Calculated properties

Na2AgBi3S6 (C2/m), +1% biaxial strain in the (001) plane by DFT-HSE06 (remark: doubtful: the step to a band edge, which was taken from another method's bands, may not hold here) → calculated minimum direct energy gap 2.086 eV
BiSb3Te6, ultrathin sheet by DFT-PBE → calculated minimum direct energy gap 0.929 eV
Ba3BPO3 (No. 194), under biaxial strain of +2% in the (0001) plane by HSE06@PBE → calculated minimum direct energy gap 2.430 eV
ordered AlP0.5As0.5 (No. 115), uniaxially strained by -1% along [110] by r2SCAN+rVV10 → calculated minimum direct energy gap 1.702 eV
H2S (P42nm) by GW (G₀W₀@PBE) → calculated minimum direct energy gap 6.895 eV
niobium oxide Nb2O5 (No. 10) by PBE0@PBE → calculated minimum direct energy gap 4.974 eV [expt.: Nb2O5 (orthorhombic, Pbam): band gap 3.5 eV]
anatase TiO2 (No. 141), under biaxial strain of +1.5% in the (100) plane by LDA+U → calculated minimum direct energy gap 2.938 eV [expt.: unstrained TiO2 (anatase, I41/amd): smallest direct gap 3.98 eV (experiment quoted from earlier work)]
Y4CdAs4S (No. 160) by DFT-PBE → calculated minimum direct energy gap 1.466 eV
sodium magnesium yttrium selenide Na3MgYSe4 (No. 215) by HSE06@PBE → calculated minimum direct energy gap 3.203 eV
chalcopyrite MgSiP2 (No. 122), uniaxially strained by -1.6% along [001] by DFT-PBE → calculated minimum direct energy gap 1.285 eV [expt.: unstrained MgSiP2 (I-42d): band gap 2.2 eV]
Cd4SSe2Te (P3m1), -0.5% biaxial strain in the (0001) plane by DFT-PBE (remark: doubtful: the gap is so narrow that the bands may be crossed or inverted) → calculated minimum direct energy gap 0.033 eV
GeTiO4 (P-4m2) by GW (G₀W₀@PBE) → calculated minimum direct energy gap 3.163 eV
GaAl6P7 (Cm) by PBE0 → calculated minimum direct energy gap 3.305 eV
rhombohedral GeTe by DFT-HSE06 → calculated minimum direct energy gap 0.977 eV
In3GaSe2S2 (P3m1) by revPBE+D3(BJ) → calculated minimum direct energy gap 0.757 eV
BiSbTe3, sheet, +0.5% biaxial strain in its plane by LDA (VWN) → calculated minimum direct energy gap 0.986 eV
K2SbNbO6 (No. 123), under biaxial strain of -2.4% in the (001) plane by PW91 → calculated minimum direct energy gap 1.491 eV
In2SeS (P63mc) by PBE+D3(BJ) → calculated minimum direct energy gap 0.589 eV
ZrSiO4 (No. 216) by B3LYP → calculated minimum direct energy gap 6.670 eV
alpha-CdSO4 (Pmn21) by HSE03 → calculated minimum direct energy gap 5.289 eV
ordered Ge0.25Si0.75O2 (No. 12), uniaxially strained by +2% along [001] by DFT-HSE06 → calculated minimum direct energy gap 5.763 eV
GaB4P5 (Cm), +3.6% shear strain between [001] and [010] by PBE+D3 → calculated minimum direct energy gap 0.648 eV
magnesium scandium gallium oxide MgScGaO4 (No. 160), uniaxially strained by +4.5% along [0001] by GW (G₀W₀@PBE) → calculated minimum direct energy gap 4.581 eV
wurtzite InSb (No. 186) by mBJ → calculated minimum direct energy gap 0.307 eV [expt.: InSb (sphalerite, F-43m): band gap 0.17 eV (300 K, direct)]
strontium gallium hafnium oxide SrGa2HfO6 (No. 44) by DFT-PBEsol → calculated minimum direct energy gap 3.094 eV
CdSSe4 (Pmn21), -1.6% uniaxial strain along [100] by DFT (LDA) → calculated minimum direct energy gap 0.530 eV
orthorhombic perovskite BaTiO3 by DFT-HSE06 → calculated minimum direct energy gap 4.403 eV [expt.: BaTiO3 (tetragonal, P4mm): smallest direct gap 3.13 eV (single crystal, 298 K, from k^2 extrapolation, optical absorption edge)]
Ba3SrZr2O8 (Amm2), +3% uniaxial strain along [001], other dimensions held by DFT-PBEsol → calculated minimum direct energy gap 3.177 eV
Ge2Si (No. 12), under biaxial strain of +0.5% in the (010) plane by DFT-PBEsol → calculated minimum direct energy gap 0.232 eV
W2MoSe6, sheet, on the lattice of W2MoS6 by DFT-PBEsol (remark: doubtful: the result may have an error that comes from the set-up or the analysis) → calculated minimum direct energy gap 1.742 eV
K3Bi intermetallic (No. 225), under an applied pressure of 2 GPa by HSE06+D3(BJ) → calculated minimum direct energy gap 1.233 eV
ordered Si0.5Ge0.5 (No. 8), ε = +3% along [100], all other strain components zero by HSE06@PBE (remark: doubtful: the step to a band edge, which was taken from another method's bands, may not hold here) → calculated minimum direct energy gap 0.843 eV